First-principles data

Calculations on TiRh5 [Cmmm] (at 15 GPa) with PBEsol yield a volume of 13.0 Å³ per atom.
With AM05, we obtain for alpha-Pt2Si a volume of 15.2 Å³ per atom. Measurements on it find a volume of 15.49 Å³/atom (diffraction).
Calculations on Sr2CP2BrI [Cm] with PBEsol yield a volume of 30.4 Å³ per atom.
Calculations on HgCaAsCl [R-3m] with LDA yield a volume of 22.8 Å³ per atom.
With LDA, we obtain for YFe2SiGe [I4mm] a volume of 14.6 Å³ per atom.
Calculations on Cu2GeTe3 [Imm2] (ε_[001] = -2.25%, uniaxial) with PBEsol yield a volume of 26.0 Å³ per atom.
Calculations on CaKCsH4 [I4mm] with PBEsol+D3(BJ) yield a volume of 19.7 Å³ per atom.
Calculations on LiZn2GaS4 [I-42m] with r2SCAN+D4 yield a volume of 19.4 Å³ per atom.
Calculations on BaAg5 [P6/mmm] with OFR2 yield a volume of 21.8 Å³ per atom. Experimentally, it has a volume of 21.94 Å³/atom (diffraction).
Calculations on ScYP2 [P4/mmm] with r2SCAN yield a volume of 21.0 Å³ per atom.
Calculations on Co2ZrP2 [P-3m1] with LDA yield a volume of 13.5 Å³ per atom.
With MACE-MPA-0 (machine-learned potential), we obtain for BSi2As [I-42d] (+0.5% biaxial strain in the (100) plane) a volume of 16.2 Å³ per atom.
Calculations on AlTaIn2B8 [P6/mmm] with PBEsol yield a volume of 11.0 Å³ per atom.
With OFR2, we obtain for InAuPt [Imma] a volume of 20.7 Å³ per atom.
With PBEsol, we obtain for AuScSi [F-43m] a volume of 19.0 Å³ per atom. In the lab, AuScSi (P-6m2) shows a volume of 17.42 Å³/atom (diffraction).
Calculations on Cu3TlO2 [P2] (pressurized to 20 GPa) with r2SCAN yield a volume of 11.8 Å³ per atom.
Calculations on ordered Sn1.5Si1.5Pb [P3m1] with optPBE-vdW yield a volume of 32.0 Å³ per atom.
With r2SCAN, we obtain for Al2BaH2 [P-3m1] a volume of 18.7 Å³ per atom.
With EAM (force field), we obtain for Ag2Pd3Mg [P-3m1] a volume of 16.7 Å³ per atom.
Calculations on tetragonal BaO2 (ε_[110] = +1.5%, uniaxial) with r2SCAN yield a volume of 16.7 Å³ per atom. When unstrained BaO2 (I4/mmm) is measured, the volume is 16.52 Å³/atom (diffraction).
Calculations on Al3Pd2Sr [P6/mmm] with HSE06 yield a volume of 18.9 Å³ per atom.
With mBEEF, we obtain for CaKSb [P63/mmc] a volume of 32.8 Å³ per atom.
With PBEsol, we obtain for GaPt2Ti [P63/mmc] a volume of 15.8 Å³ per atom.
Calculations on InAsS3 [C2/m] with PET-OMAD-S+D3(BJ) (machine-learned potential) yield a volume of 20.7 Å³ per atom.